Q: What does r2SCAN give for Ta substituting for Nb in NbMo2 (P-3m1) (16.7% Ta)?
A: The DOS within ~0.4 eV of EF is 0.531 states/eV per atom.

Q: What does PBE give for Zn on a lattice site (Zn_Pd) in face-centered cubic Pd (site fraction 1/27) (remark: doubtful)?
A: The DOS within ~0.4 eV of EF is 1.392 states/eV per atom.

Q: What does RPBE give for Ba on the La site (Ba_La) (next to 2 C) in tetragonal La6In2CO (P4/mmm) (8.33% Ba substitution)?
A: The DOS within ~0.4 eV of EF is 0.653 states/eV per atom.

Q: What does r2SCAN give for orthorhombic MoW2Al (Imm2)?
A: The DOS within ~0.4 eV of EF is 0.590 states/eV per atom and the alloy formation enthalpy from the Immm parent compounds Mo3Al and W3Al is 6.327 meV/atom.

Task: estimate the r2SCAN result for rhombohedral NiFe (R-3m).
Answer: DOS within ~0.4 eV of EF 0.825 states/eV per atom, spin polarisation of the electronic states near the Fermi level -68.30 % and maximum site-projected spin moment 2.831 μB
Experiment gives NiFe (alloy, Fm-3m) an ordered moment of 2.6 μB (for Fe, neutron diffuse scattering).

Q: What does r2SCAN give for famatinite Cu3SbS4?
A: The DOS within ~0.4 eV of EF is 0.236 states/eV per atom.

Q: What does PBEsol give for Mg3ZnIn2 (Amm2)?
A: The DOS within ~0.4 eV of EF is 0.386 states/eV per atom.

Task: estimate the PBEsol result for a neutral Cu monovacancy (V_Cu) (site 2 of 2) in hexagonal RhPtCu6 (P-6m2) (cell size N_atoms = 24).
Answer: DOS within ~0.4 eV of EF 0.634 states/eV per atom

Q: What does PBEsol give for monoclinic Ta2Nb2As4Sb3P (Cm) (remark: doubtful: the average over energy may be far from the value at the Fermi level itself, and can even change the other way)?
A: The DOS within ~0.4 eV of EF is 0.190 states/eV per atom.

Task: estimate the PBEsol result for hexagonal YNiAl (P-62m).
Answer: DOS within ~0.4 eV of EF 0.723 states/eV per atom

Q: What does WC give for a neutral Al-on-Rh antisite (Al_Rh) in cubic RhAl3 (Pm-3m) (cell size N_atoms = 32)?
A: The DOS within ~0.4 eV of EF is 0.326 states/eV per atom.

Task: estimate the LDA result for rhombohedral Au5Sb (R32).
Answer: DOS within ~0.4 eV of EF 0.281 states/eV per atom

Q: What does MS2 give for Ge on the As site (Ge_As) in rhombohedral GaBPAs (R3m) (site fraction 1/7)?
A: The DOS within ~0.4 eV of EF is 0.108 states/eV per atom.

Q: What does PBEsol give for monoclinic Ta2WVO8 (P2/m)?
A: The DOS within ~0.4 eV of EF is 0.498 states/eV per atom, the spin polarisation of the electronic states near the Fermi level is 28.83 % and the maximum site-projected spin moment is 1.524 μB.

Q: What does PBEsol give for CuIrAl (Pmmm)?
A: The DOS within ~0.4 eV of EF is 0.355 states/eV per atom.

Task: estimate the PBEsol result for Pd on the Co site (Pd_Co) (site 3 of 4) in tetragonal Fe3Co4 (I4mm) (5% Pd substitution).
Answer: DOS within ~0.4 eV of EF 0.941 states/eV per atom, spin polarisation of the electronic states near the Fermi level -57.51 %, net magnetic moment of the simulation cell (spin only) 71.87 μB and maximum site-projected spin moment 2.652 μB